Calculated properties

With DFT (LDA), we obtain for CaZn2O3 (P3m1) a reciprocal of the direction-averaged inverse hole effective mass of 1.065 m_e.
With GFN1-xTB (tight binding), we obtain for VMo3S8 (Imm2) (+4.5% shear strain between [100] and [001]) a DOS within ~0.4 eV of EF of 0.420 states/eV per atom.
With DFT-r2SCAN, we obtain for Nb7Co6 (R-3m) a DOS within ~0.4 eV of EF of 0.982 states/eV per atom.
Calculations on Zn3Cd4BeTe8 (Pm) with DFT (LDA) yield a volume per atom of 29.0 A^3/atom.
Experimentally, PtCo (P4/mmm) has an ordered moment of 1.7 μB (for Co, on a powder). Calculations on L10 PtCo (spins ferromagnetic) with DFT-r2SCAN yield a DOS within ~0.4 eV of EF of 0.862 states/eV per atom, an electron spin polarization in an energy window around EF of -64.91 % and a maximum spin magnetic moment on a single atom of 2.160 μ_B.
Calculations on a sheet of ReMoWS6 (-2.4% uniaxial strain in its plane, at right angles to a shortest lattice vector) with DFT-r2SCAN yield a resulting in-plane strain in the transverse direction of 2.803 %.
Calculations on hafnium germanate (HfGeO4) (I-4m2) with rSCAN yield a reciprocal of the direction-averaged inverse hole effective mass of 3.443 m_e.
With MACE-MPA-0+D3(BJ) (machine-learned potential), we obtain for BiSb3Se2Te3S (Cm) (+2.4% shear strain between [010] and [100]) a strain energy of 1.083 meV atom⁻¹ and a shear stress τ of 0.487 GPa.
Calculations on TiNi4SiO8 (F-43m) with DFT (LDA) (remark: doubtful: it includes the strain energy of another functional's geometry) yield an E_form of -1.94 eV atom⁻¹.
With LAK, we obtain for SrSbP (P4/nmm) (+2.4% biaxial strain in the (001) plane) a strain energy of 11.30 meV atom⁻¹ and a mean biaxial stress (tension positive) of 2.446 GPa.
Calculations on Ge5Si3 (Cm) (+3% biaxial strain in the (001) plane, other dimensions held) with DFT-r2SCAN yield a mean biaxial stress (tension positive) of 5.331 GPa.
With DFT-PBEsol, we obtain for CeLaH6 (R-3m) an a of 3.835 Å, a c-axis lattice parameter of 18.85 Å, a mass density of 5.916 g/cm³, a mean nearest-neighbour (NN) spacing of 2.318 Å, a minimum first-shell distance around H of 2.303 Å and a distance from hydrogen to the furthest atom in its first coordination sphere of 2.753 Å.
With CHGNet 0.3.0+D3(BJ) (machine-learned potential), we obtain for rhombohedral BTO (R3m) (+1.6% biaxial strain in the (10-10) plane) a strain energy of 2.285 meV atom⁻¹ and a mean biaxial stress (tension positive) of 1.974 GPa.
Calculations on Ti2ZrHfSe8 (Pmm2) with HSEsol yield a theoretical band-gap energy of 0.47 eV.
With PET-OMat-S (machine-learned potential), we obtain for TiTa7C8 (Pmmm) (remark: without LO-TO splitting) an ω_max(Γ) of 646 cm^-1.
With r2SCAN+rVV10, we obtain for Hf5S6Se2Te2 (Cm) (remark: doubtful) a DOS within ~0.4 eV of EF of 0.089 states/eV per atom.